DFT results

DFT-r2SCAN gives ZnSbS [Pnma] a volume of 26.0 Å³ per atom.

rigid-ion Morse (force field) gives SnSi3O8 [C2, #5] (+1% biaxial strain parallel to (001)) a volume of 15.1 Å³ per atom.

DFT-PBE gives NbAlPbLaO6 [F-43m, #216] (under 10 GPa) a volume of 11.7 Å³ per atom.

optB88-vdW predicts that ZrHfS3Se [P3m1, #156] has a volume of 23.1 Å³ per atom.

PET-OMat-S (machine-learned potential) predicts that BaCaLuAsO6 [P42/mmc] (-1% biaxial strain in the (001) plane) has a volume of 12.9 Å³ per atom.

DFT-PBE gives TiBiO3 [Pm-3m, #221] (under 2 GPa) a volume of 12.4 Å³ per atom.

BLYP predicts that B3 zinc(II) oxide has a volume of 12.8 Å³ per atom. When ZnO (P63mc) is measured, the volume is 11.90 Å³/atom (293 K, diffraction).

DFT-PBE gives Zn4SbB3O10 [Cm, #8] (uniaxial strain ∥ [100]: +3%) a volume of 12.1 Å³ per atom.

DFT-r2SCAN gives GeSi3 [R3m, #160] a volume of 20.7 Å³ per atom.

PET-OMat-S (machine-learned potential) predicts that Mo3WN4 [P3m1, #156] (P3m1 ordering, 12% unlike pairs) has a volume of 10.1 Å³ per atom.

rev-vdW-DF2 predicts that AlBAs2 [Pmm2] has a volume of 21.9 Å³ per atom.

PET-MAD-S 1.6 (machine-learned potential) gives B2NP [R3m] (Pm order with 50% unlike pairs) a volume of 8.8 Å³ per atom.

DFT-PBEsol gives SnMoSi [P3212, #153] (-1% biaxial strain parallel to (0001)) a volume of 16.0 Å³ per atom.

rev-vdW-DF2 predicts that NbCoSe4 [P-6m2, #187] has a volume of 19.6 Å³ per atom.

revPBE+D3 gives Cd3F2Br2Cl2 [Fmmm, #69] (uniaxial strain ∥ [010]: +1%) a volume of 30.0 Å³ per atom.

SevenNet-0 (machine-learned potential) gives MnBiS2Cl [C2/m] (+2% biaxial strain in the (001) plane) a volume of 23.4 Å³ per atom. When unstrained MnBiS2Cl (Pnma) is measured, the volume is 22.68 Å³/atom (diffraction).

PET-MAD-S 1.6 (machine-learned potential) predicts that GaCsTe2 [C2/c, #15] (-3% biaxial strain parallel to (010)) has a volume of 38.6 Å³ per atom. As measured, unstrained GaCsTe2 (C2/c) has a volume of 38.40 Å³/atom (diffraction).

PET-OMat-S (machine-learned potential) predicts that wurtzite zinc(II) selenide [P63mc, #186] has a volume of 23.7 Å³ per atom. In experiments on it, the volume is 22.39 Å³/atom (diffraction).

SevenNet-0 (machine-learned potential) predicts that SnZnCu2O4 [P-3m1, #164] has a volume of 13.7 Å³ per atom.

Stillinger-Weber (force field) predicts that HgZnSSe [R3m, #160] (uniaxial strain ∥ [11-20]: +1%) has a volume of 24.1 Å³ per atom.

LAK predicts that In2BP2As [P3m1] has a volume of 22.8 Å³ per atom.

DFT-PBE gives Mg2BaP2 [P-3m1, #164] (+2.4% biaxial strain parallel to (10-10)) a volume of 26.3 Å³ per atom.

PBE+D3(BJ) predicts that ReMo2TiS8 [Imm2, #44] (uniaxial strain ∥ [100]: -0.5%) has a volume of 17.2 Å³ per atom.

DFT-PBEsol gives Ag2I3 [R-3c, #167] a volume of 30.4 Å³ per atom.